Simulation summary

Q: What does HSE06 give for Tl3NbSe4 (I-43m)?
A: The calculated VBM–CBM gap is 2.6 eV.

Experiment gives Cu1 Nb1 O3 (C2/m) a smallest direct gap of 2.09 eV (powder, diffuse reflectance) and a band gap of 2.0 eV (monoclinic).
Task: estimate the HSE06 result for Cu1 Nb1 O3 (C2/m).
Answer: calculated minimum direct band gap 2.25 eV and calculated E_g^SOC 2.20 eV